Computed values

crystal & symmetry & system & functional & result & measured \\
\hline
cubic iron & Fm$\bar{3}$m, no. 225 & - & PBEsol & length of lattice vector a 3.405 Å; mass per unit volume 9.392 g/cm³; mean nearest-neighbour (NN) spacing 2.408 Å; shortest interatomic distance d$_{min}$ 2.408 Å & a = 3.591 Å (γ, fcc, 295 K); Fe (phase not stated): density 7900 kg/m³ (100 K) \\
orthorhombic palladium monogermanide & - & substitutional Al impurity at the Ge site, 1 of 16 replaced & PBEsol & length of lattice vector a 5.750 Å; unit-cell parameter b 3.521 Å; length of lattice vector c 6.236 Å; ⟨d$_{NN}$⟩ (dopant site, 8-fold coordination) 2.644 Å; volumetric strain based on volume per atom -0.286 % & - \\
cubic ordered ZnSe$_{0.25}$S$_{0.75}$ & P$\bar{4}$3m, no. 215 & substitutional Fe impurity at the Zn site, 1 of 16 replaced & PBEsol & length of lattice vector a 5.424 Å; ⟨d$_{NN}$⟩ (dopant site, 4-fold coordination) 2.319 Å; volumetric strain based on volume per atom -0.251 % & - \\
MnTe & P-3m1 & Li substituting for Mn, 1 in 18 & PBEsol & length of lattice vector a 4.000 Å; length of lattice vector c 6.222 Å; ⟨d$_{NN}$⟩ (dopant site, 8-fold coordination) 2.880 Å; volumetric strain based on volume per atom 0.384 % & - \\
Hf3Ge2 & P4/mbm & - & r²SCAN & length of lattice vector a 7.103 Å; length of lattice vector c 3.696 Å & a = 7.06, c = 3.72 Å (U3Si2 type) \\
MgZnSe2 & P63mc & - & PBE & length of lattice vector a 4.148 Å; length of lattice vector c 13.56 Å & - \\
tetragonal Nb$_{2}$SrBaO$_{6}$ & P4/mmm, no. 123 & - & PBEsol & length of lattice vector a 4.049 Å; length of lattice vector c 8.094 Å & - \\
chalcopyrite copper indium sulfide & - & - & PBE & length of lattice vector a 5.578 Å; length of lattice vector c 11.24 Å; mass per unit volume 4.607 g/cm³; mean nearest-neighbour (NN) spacing 2.378 Å; shortest interatomic distance d$_{min}$ 2.331 Å & a = 5.523, c = 11.125 Å (single crystal, powder X-ray diffraction), density 4.71 g/cm³ (chalcopyrite) \\
tetragonal ZnMgK$_{2}$F$_{6}$ & I4/mmm, no. 139 & substitutional Na impurity at the K site, 1 of 6 replaced & PBE & length of lattice vector a 5.764 Å; length of lattice vector c 8.146 Å; ⟨d$_{NN}$⟩ (dopant site, 12-fold coordination) 2.855 Å; volumetric strain based on volume per atom -1.030 % & - \\
trigonal Hg$_{2}$CdSeTe$_{2}$ & P3m1, no. 156 & substitutional Cl impurity at the Se site, 1 of 4 replaced & PBEsol & length of lattice vector a 4.577 Å; length of lattice vector c 10.98 Å; ⟨d$_{NN}$⟩ (dopant site, 4-fold coordination) 2.957 Å; volumetric strain based on volume per atom 1.877 % & - \\
rhombohedral InSbSTe$_{2}$ & R3m, no. 160 & substitutional Se impurity at the Te site (next to 3 Sb), 1 of 14 replaced & r2SCAN+D3(BJ) & length of lattice vector a 4.133 Å; length of lattice vector c 29.19 Å; ⟨d$_{NN}$⟩ (dopant site, 3-fold coordination) 2.789 Å; volumetric strain based on volume per atom -0.279 % & - \\
gamma-Ca$_{3}$P$_{2}$O$_{8}$ & - & substitutional Si impurity at the P site, Si doping level: 25% & PBEsol & length of lattice vector a 5.272 Å; length of lattice vector c 18.61 Å; ⟨d$_{NN}$⟩ (dopant site, 4-fold coordination) 1.631 Å; volumetric strain based on volume per atom 1.488 % & - \\
tetragonal LiInO & P4/mmm, no. 123 & substitutional Co impurity at the Li site, Co doping level: 12.5% & PBEsol & length of lattice vector a 2.939 Å; length of lattice vector c 4.641 Å; ⟨d$_{NN}$⟩ (dopant site, 4-fold coordination) 1.883 Å; volumetric strain based on volume per atom 1.155 % & - \\
NiCoSi$_{4}$ & - & slab model of the (100) surface, roughly 8 Å in thickness, corresponding to a {110} face of the cubic parent & PBEsol & length of lattice vector a 3.762 Å; unit-cell parameter b 10.74 Å; mean nearest-neighbour (NN) spacing 2.294 Å; thickness d from the bottommost to the topmost atom 5.791 Å & - \\
Sc3Al & P63/mmc & - & r²SCAN & length of lattice vector a 6.312 Å; length of lattice vector c 5.042 Å & - \\
SnPt2Se6 & C2/m & - & PBE+D3(BJ) & length of lattice vector a 11.43 Å; unit-cell parameter b 3.764 Å; length of lattice vector c 10.28 Å & - \\
W2S3Se & P3m1 & - & PBE+D3(BJ) & length of lattice vector a 3.183 Å; length of lattice vector c 12.29 Å & - \\
hexagonal Ta$_{3}$C$_{2}$Si & P6$_{3}$/mmc, no. 194 & - & r²SCAN & length of lattice vector a 3.159 Å; length of lattice vector c 17.75 Å & - \\
trigonal ZrSeTe & P3m1, no. 156 & - & PBE+D3(BJ) & length of lattice vector a 3.791 Å; length of lattice vector c 6.326 Å; mass per unit volume 6.279 g/cm³; mean nearest-neighbour (NN) spacing 2.745 Å; average interlayer distance d 6.326 Å & - \\
wurtzite cadmium sulfide & - & at a (0001) biaxial strain of -0.8% & PBE & length of lattice vector a 4.167 Å; length of lattice vector c 6.883 Å & unstrained CdS (hexagonal, P63mc): a = 4.14, c = 6.71 Å \\
BaSrAl8 & C2/m & In substituting for Al (site 3 of 3), 1 in 24 & PBE & length of lattice vector a 6.381 Å; unit-cell parameter b 11.40 Å; length of lattice vector c 6.402 Å; ⟨d$_{NN}$⟩ (dopant site, 5-fold coordination) 2.815 Å; volumetric strain based on volume per atom 1.315 % & - \\
orthorhombic In$_{6}$P$_{5}$As & C222, no. 21 & - & r²SCAN & length of lattice vector a 5.943 Å; unit-cell parameter b 17.80 Å; length of lattice vector c 5.943 Å & - \\
BiSb3Se6 & R3m & Br substituting for Se (site 2 of 6), 4.17% Br & PBE+D3(BJ) & length of lattice vector a 4.073 Å; length of lattice vector c 56.40 Å; ⟨d$_{NN}$⟩ (dopant site, 3-fold coordination) 2.976 Å; volumetric strain based on volume per atom 1.303 % & - \\
trigonal CdPb$_{2}$I$_{6}$ & P3m1, no. 156 & substitutional Ga impurity at the Pb site (site 1 of 2), 1 of 8 replaced & rev-vdW-DF2 & length of lattice vector a 4.418 Å; length of lattice vector c 21.01 Å; ⟨d$_{NN}$⟩ (dopant site, 6-fold coordination) 3.039 Å; volumetric strain based on volume per atom -1.372 % & - \\
hexagonal Fe$_{3}$Mn & P$\bar{6}$m2, no. 187 & - & LDA & length of lattice vector a 2.416 Å; length of lattice vector c 7.648 Å & - \\
6H-ZnS & P63mc & P substituting for S (site 3 of 3), 16.7% P & r²SCAN & length of lattice vector a 3.780 Å; length of lattice vector c 18.98 Å; ⟨d$_{NN}$⟩ (dopant site, 4-fold coordination) 2.370 Å; volumetric strain based on volume per atom 0.106 % & - \\
α-ThSi2-type lanthanum disilicide & - & - & r²SCAN & length of lattice vector a 4.374 Å; length of lattice vector c 13.70 Å & a = 4.281, c = 13.75 Å (diffraction) \\
Ag3Cu2In & P-6m2 & Au substituting for Ag (next to 12 Ag), 1 in 12 & r²SCAN & length of lattice vector a 2.935 Å; length of lattice vector c 13.25 Å; ⟨d$_{NN}$⟩ (dopant site, 12-fold coordination) 2.918 Å; volumetric strain based on volume per atom 0.041 % & - \\
trigonal ordered AlP$_{0.5}$As$_{0.5}$ & P3m1, no. 156 & substitutional Sn impurity at the Al site (next to 3 As and 1 P), 1 of 18 replaced & PBEsol & length of lattice vector a 3.968 Å; length of lattice vector c 6.448 Å; ⟨d$_{NN}$⟩ (dopant site, 4-fold coordination) 2.598 Å; volumetric strain based on volume per atom 1.226 % & - \\
tetragonal SnSi$_{2}$Ge$_{3}$ & I$\bar{4}$m2, no. 119 & substitutional Sb impurity at the Sn site, 1 of 5 replaced & PBE & length of lattice vector a 4.113 Å; length of lattice vector c 17.49 Å; ⟨d$_{NN}$⟩ (dopant site, 4-fold coordination) 2.674 Å; volumetric strain based on volume per atom 0.943 % & - \\
monoclinic ordered Ge$_{1.5}$Sn$_{1.5}$N$_{4}$ & C2, no. 5 & - & PBEsol & length of lattice vector a 9.976 Å; unit-cell parameter b 7.181 Å; length of lattice vector c 6.974 Å; conventional unit-cell parameter β 133.7 degrees & - \\
Mo2Pt3Au3 & P4mm & Zn substituting for Au (next to 4 Au, 4 Mo and 4 Pt), 16.7% Zn & PBE & length of lattice vector a 3.963 Å; length of lattice vector c 8.304 Å; ⟨d$_{NN}$⟩ (dopant site, 12-fold coordination) 2.852 Å; volumetric strain based on volume per atom -1.029 % & - \\